First-principles data

DFT-LDA run on V2HfMoO8 (Cmmm) (remark: doubtful: it includes the strain energy of another functional's geometry) finished: enthalpy of formation = -2.8 eV atom⁻¹
MACE-MPA-0 (machine-learned potential) run on Ge2HfTiO6 (Amm2) finished: lowest zone-centre optic mode frequency (negative when imaginary) = -215.1 cm-1
PBE0 run on ordered Sn0.25Si0.75 (P-4m2), -3% (001) biaxial strain finished: calculated direct gap Eg,dir = 1.890 eV
DFT (PBEsol) run on SrRuO3 (Pnma), uniaxial strain ∥ [001]: -2% finished: length of lattice vector a = 5.552 Å, b-axis length = 7.845 Å, lattice parameter c = 5.423 Å, mass per unit volume = 6.656 g cm⁻³, mean distance to the closest neighbouring atom = 2.069 Å, shortest bond length from O to its first coordination sphere = 1.973 Å; vs measured: SrRuO3 (Pnma): a = 5.532, b = 7.849, c = 5.572 Å (synchrotron powder X-ray diffraction, on the paper's own axes); unstrained SrRuO3 (orthorhombic, Pnma): density = 6.484 g/cm³